Formula & Space group & Case & Functional & Volume [Å³ per atom] & measured \\
\hline
full-Heusler MnFe$_{2}$Si & - & +1% biaxial strain in the (001) plane & CHGNet 0.3.0 (machine-learned potential) & 10.9 & unstrained MnFe2Si (Fm-3m): volume 10.92 Å³/atom (diffraction) \\
TaRhAl$_{5}$ & P4/mmm & - & PET-OMAD-S (machine-learned potential) & 15.9 & - \\
perovskite KMgF$_{3}$ & Pm-3m & - & PET-MAD-S 1.6 (machine-learned potential) & 12.6 & volume 12.67 Å³/atom (diffraction) \\
Nb$_{10}$Mo & C2/m & at 2 GPa & GFN1-xTB (tight binding) & 18.4 & - \\
AgAlGeSe$_{4}$ & I-4 & - & mBEEF & 26.2 & - \\
WCo$_{7}$ & Fm-3m & -1% biaxial strain in the (001) plane & PET-OMat-S (machine-learned potential) & 11.2 & - \\
Ca2Ni3CuSnSi & P3m1 & - & r2SCAN+rVV10 & 18.3 & - \\
KAgF$_{2}$ & Pmma & - & SevenNet-0 (machine-learned potential) & 17.6 & - \\